Computed values

ordered Ga0.5Al0.5P0.5As0.5 (P3m1), +1.5% biaxial strain parallel to (0001)
functional: QSGW
theoretical direct band gap: 2.253 eV

germanium tetraiodide (I-42m)
functional: MS1
theoretical direct band gap: 2.190 eV

ordered Zn0.25Cd0.75Se0.25Te0.75 (Amm2)
functional: TASK
theoretical direct band gap: 1.859 eV

C4H20Cl6Ir2O6 (P-1)
functional: HSE06+D3(BJ)
theoretical direct band gap: 3.789 eV

ordered In0.2Ga0.8P0.8Sb0.2 (Imm2), +1% biaxial strain parallel to (001)
functional: HSE06
remark: doubtful: the cell may not be fully relaxed
theoretical direct band gap: 0.941 eV

Sn2BeCd3Se6 (P3m1)
functional: HSE06
theoretical direct band gap: 1.033 eV
hole eff. mass (directional harmonic avg.): 0.445 mₑ

KAuSe2 (P4/mbm)
functional: LAK
theoretical direct band gap: 1.452 eV

Pb3MgS4 (P4/mmm), +1% biaxial strain parallel to (001)
functional: HSE06
theoretical direct band gap: 0.863 eV
hole eff. mass (directional harmonic avg.): 0.149 mₑ
E_strain: 2.076 meV atom⁻¹
average in-plane normal stress (+ tensile, − compressive): 1.355 GPa

Sr4MgO5 (I4/mmm)
functional: HSE06
theoretical direct band gap: 4.626 eV

LiP3O8 (C2/m)
functional: TPSS
theoretical direct band gap: 4.931 eV

indium monosulfide (Pnnm), uniaxial [001] strain of +0.5%
functional: TASK
theoretical direct band gap: 2.752 eV
observed: unstrained InS (Pnnm): smallest direct gap 2.45 eV (single crystal, 290 K, electroreflectance)

AgHg2GaS4 (I-42m)
functional: HSE06
theoretical direct band gap: 1.216 eV